Computed values

As measured, BaSe (Fm-3m) has a volume of 35.94 Å³/atom (diffraction). r2SCAN+rVV10 predicts that rock-salt BaSe (Fm-3m) has a V/N of 36.1 A^3/atom.
Experimentally, ScF3 (P6/mmm) has a volume of 17.69 Å³/atom (305 K, diffraction). PBE0 predicts that scandium(III) fluoride (P6/mmm) has a V/N of 17.9 A^3/atom.
r²SCAN predicts that TlCa2SbTe4 (R3m) has a V/N of 34.0 A^3/atom.
r2SCAN+rVV10 gives Re3NCl6 (P-1) a V/N of 23.8 A^3/atom.
HSE predicts that InSrLiP2 (I-4m2) has a V/N of 21.8 A^3/atom.
r²SCAN gives Mn2OSe (I-42d) a V/N of 17.5 A^3/atom.
r2SCAN+U predicts that Co3Sr3O8 (P-3) has a V/N of 13.5 A^3/atom.
r²SCAN predicts that AgLi2P (P6_3/mmc) has a V/N of 15.6 A^3/atom.
Experiment gives Mn6ScGe6 (P6/mmm) a volume of 14.33 Å³/atom (diffraction). r²SCAN gives Mn6ScGe6 (Immm) a V/N of 14.1 A^3/atom.
r²SCAN predicts that SnZnEu (Pnma) has a V/N of 24.8 A^3/atom.
r²SCAN gives UCm2O5 (R-3m) a V/N of 14.5 A^3/atom.
GGA-PBE gives MoCrO4 (C2/m) a V/N of 10.5 A^3/atom.
r²SCAN predicts that FeSeI (I2_12_12_1) has a V/N of 32.8 A^3/atom.
rev-vdW-DF2 predicts that tin(IV) hydride (I4/mmm) has a V/N of 9.1 A^3/atom.
r²SCAN predicts that Cr2AsO6 (C2/m) has a V/N of 9.5 A^3/atom.
GGA-PBE predicts that Ni7B8 (Immm) has a V/N of 8.0 A^3/atom.
GGA-PBE predicts that LaAl3B (I4mm) has a V/N of 17.6 A^3/atom.
Measurements on BaMnF4 (Cmc21) find a volume of 16.13 Å³/atom (296 K, diffraction). GGA-PBE predicts that barium manganese tetrafluoride (Cmc2_1) has a V/N of 16.5 A^3/atom.
r2SCAN+rVV10 predicts that 1,3,5-triazine (C3H3N3) (R-3c) has a V/N of 9.8 A^3/atom.
Experimentally, H2O (Cmc21) has a volume of 10.72 Å³/atom (diffraction). HSE predicts that H2O (Cmc21) has a V/N of 10.3 A^3/atom.
r²SCAN predicts that Rh3RuFe4 (Im-3m) has a V/N of 13.4 A^3/atom.
r²SCAN gives Al4Nb5C8 (R-3m) a V/N of 11.2 A^3/atom.
In the lab, RhSb2 (P21/c) shows a volume of 21.58 Å³/atom (diffraction). GGA-PBE gives arsenopyrite-type rhodium diantimonide a V/N of 22.6 A^3/atom.
r2SCAN+rVV10 gives FeBr2F (P4_2/mmc) a V/N of 22.2 A^3/atom.